Simulation summary

compound & symmetry & case & functional & remark & result & expt. \\
\hline
CrCl3 & C2/m & - & MS2 & - & spin moment of Cr 2.64 μB & CrCl3 (hexagonal): ordered moment = 2.7 μB (for Cr, neutron diffraction) \\
CuHg(SeO₃)₂ & P2₁/c, #14 & - & PBE & it relaxed far from the starting structure & volume 17.9 Å³ per atom & volume = 14.51 Å³/atom (293 K, diffraction) \\
tellurium(IV) chloride & C2/c, #15 & - & PBE0 & it relaxed far from the starting structure & computed band gap 4.86 eV & - \\
rutile MnF2 & P42/mnm & - & PBE & the highest polar mode's & TO phonon at Γ 320 cm⁻¹ & - \\
rock-salt titanium(III) nitride & Fm3̄m, #225 & - & revPBE & - & isotropic shear modulus 181 GPa; isotropic Young's modulus 443 GPa; isotropic Poisson's ratio 0.224; elastic constant C11 554 GPa; elastic constant C12 124 GPa; elastic constant C13 124 GPa & shear modulus = 176.2 GPa, Young's modulus = 440 GPa, Poisson's ratio = 0.19 (cubic), C11 = 625 GPa (cubic), C12 = 165 GPa (cubic) \\
Na2B8O13 & P21/c & - & MS2 & - & formation energy -2.44 eV per atom & formation enthalpy = -1413.2 kcal/mol, or -2.6645 eV/atom (298 K) \\
alpha-AgGaO2 & R-3m & - & vdW-DF2 & - & formation energy -1.36 eV per atom & - \\
orthorhombic dibarium silicate & Pnma, #62 & - & vdW-DF-cx & - & formation energy -3.15 eV per atom & formation enthalpy = -2287.8 kJ/mol (298 K) \\
cubic cobaltosic oxide & - & - & r2SCAN & without LO-TO splitting & highest zone-center phonon frequency 687 cm⁻¹ & highest zone-centre phonon = 694 cm⁻¹ (spinel, powder, Raman spectroscopy) \\
CeCu₂Si₂ & I4/mmm, #139 & - & rev-vdW-DF2 & - & elastic constant C33 192 GPa; elastic constant C44 91.5 GPa; elastic constant C66 68.0 GPa & - \\
neodymium(III) phosphate & P2₁/c, #14 & - & HSE06+D3 & - & static dielectric constant 10.4 & static permittivity = 10.3 (ceramic, microwave frequency) \\
ScNi2 & Fd-3m & - & PET-OMATPES (a learned potential that was trained on r2SCAN), at its own relaxed structure and not DFT's & - & formation energy -0.48 eV per atom & formation enthalpy = -129 kJ/mol (give or take 0.024, by direct synthesis calorimetry) \\
BaCuSeF & P4/nmm, #129 & - & r2SCAN+D3 & - & formation energy -2.26 eV per atom & - \\
rhombohedral Bi2Te3 & R-3m & - & r2SCAN & - & volume 36.8 Å³ per atom & volume = 33.95 Å³/atom (diffraction) \\
T′-phase neodymium copper oxide & - & - & optB88-vdW & 4f moments left out & net magnetic moment 0.01 μB per atom & - \\
barite-type strontium sulphate & - & - & HSEsol & - & volume 12.5 Å³ per atom & volume = 12.83 Å³/atom (diffraction) \\
α-trimagnesium dibismuthide & - & - & AM05 & - & volume 27.7 Å³ per atom & - \\
CsYTe₃O₈ & R3̄, #148 & structure relaxed at the r²SCAN level & GLLB-SC & - & computed band gap 5.58 eV & - \\
orthorhombic plumbous chloride & - & r2SCAN+rVV10 optimized structure & CAM-B3LYP & - & computed band gap 7.60 eV & band gap = 4.86 eV (probably a direct gap, at an unstated temperature, from optical spectra, on microcrystals embedded in NaCl) \\
perovskite barium zirconium trisulfide & - & - & vdW-DF3-opt2 & - & computed band gap 1.00 eV & band gap = 1.81 eV (distorted perovskite, ceramic, 300 K, photoluminescence) \\
BaMn₂P₂ & I4/mmm, #139 & - & BEEF-vdW & - & isotropic shear modulus 35.6 GPa; isotropic Young's modulus 86.4 GPa; isotropic Poisson's ratio 0.211; elastic constant C11 114 GPa; elastic constant C12 14.5 GPa; elastic constant C13 27.4 GPa & - \\
B1 potassium bromide & - & - & vdW-DF-cx & - & volume 36.0 Å³ per atom & volume = 35.69 Å³/atom (diffraction) \\
K2Mg(CO3)2 & R-3m & - & PBEsol, Reuss's bound, as under hydrostatic pressure & - & bulk modulus 49 GPa & bulk modulus = 57 GPa (single crystal, synchrotron single-crystal XRD in a diamond-anvil cell) \\
tetragonal bismuth(III) oxybromide & - & - & r2SCAN, corrected for spin-orbit coupling & - & formation energy -1.08 eV per atom & formation enthalpy = -297 kJ/mol \\